Simulation summary

Q: What does PBEsol give for a substitutional Mo impurity at the Zr site (MoZr) in ZrTi2N3 (I4/mmm, tetragonal) (1 in 5)?
A: The substitution energy is 2.71 eV.

Q: What does vdW-DF-cx give for InSbSe3 (R3m)?
A: The electron effective mass is 0.20 electron masses.

Task: estimate the PBE result for MnP-type WP (Pnma).
Answer: volume 14.6 Å³ per atom
In the lab, it shows a volume of 14.39 Å³/atom (diffraction).

Q: What does PBEsol give for the (11-20) surface of CoPtCu (P3m1) (6.6 Å film)?
A: The magnetic moment is 0.73 μB per atom.